Compound  Symmetry  Case  Functional  Theoretical E_gap [eV]  experiment
hexagonal C1 Si1  P-6m2  [0001] axis strained by -3%, remaining dimensions unchanged  evGW0@r2SCAN  2.46  unstrained C1 Si1 (4-layer polytype, P63mc): band gap = 3.27 eV (optical)